1. InGa3Al3As7 (Cm, no. 8): HSE06@PBE theoretical min. direct gap 1.587 eV
2. Ga2Te5 (I4/m, no. 87): DFT-r2SCAN formation energy -0.3 eV/atom
3. PdCuIr4 (P4/mmm, no. 123): DFT-PBE formation energy 0.7 eV/atom
4. HfSnS2Se2 (Pm, no. 6), biaxially strained by +1.6% in the (100) plane: PBE+D3(BJ) E_strain 4.199 meV atom⁻¹, ⟨σ∥⟩ (tension positive) 1.464 GPa
5. ordered Cd0.5Mg0.5Se (P3m1, no. 156): DFT-PBE theoretical min. direct gap 1.416 eV
6. FeCoB (Ima2, no. 46), biaxially strained by -1.5% in the (001) plane: MACE-MPA-0 (machine-learned potential) cell volume per atom 9 Å³/atom
7. Gd3YNi4Sb4 (P-43m, no. 215), at a pressure of 12 GPa: DFT-PBEsol net magnetization 1.8 Bohr magnetons per atom
8. Ba2BiNbO6 (P4/mmm, no. 123), at a pressure of 4.5 GPa: DFT-PBE volumetric change -3.484 %
9. Sc2MnSiN4 (P-6m2): DFT-PBE (remark: doubtful: it includes the strain energy of another functional's geometry) formation energy -0.7 eV/atom
10. InTaS2Se2 (Pm, no. 6), biaxially strained by -0.5% in the (100) plane: PET-MAD-S 1.6+D3(BJ) (machine-learned potential) cell volume per atom 23 Å³/atom
11. K4InTaCl12 (R-3m, no. 166), biaxially strained by +3% in the (0001) plane: HSE06@PBE theoretical min. direct gap 3.420 eV
12. ordered ReS1.5Se0.5 (P3m1, no. 156): optB86b-vdW (remark: doubtful: it includes the strain energy of another functional's geometry) formation energy -0.3 eV/atom
13. SiO2 (Fd-3m): HSE06@PBE theoretical min. direct gap 7.149 eV [experiment: SiO2 (P42/mnm): optical gap = 8.75 eV (single crystal, 290 K, optical absorption threshold)]
14. Zn2SiO4 (I-42m, no. 121): PET-OMat-S (machine-learned potential) (remark: without LO-TO splitting) maximum zone-center phonon frequency (no LO-TO splitting) 868 cm-1
15. epsilon-FeSi (P213, no. 198), at a pressure of 8 GPa: DFT-PBEsol (remark: doubtful: the gap is so narrow that the bands may be crossed or inverted) theoretical min. direct gap 0.149 eV [experiment: FeSi (cubic FeSi (B20), P213) at ambient pressure: smallest direct gap = 0.07 eV (single crystal, 7 K, spectroscopic ellipsometry)]
16. GdScTe2 (R-3m, no. 166): DFT-PBEsol Fermi-surface average of vF 3.002 10⁵ m/s, largest atomic spin magnetic moment 6.676 μB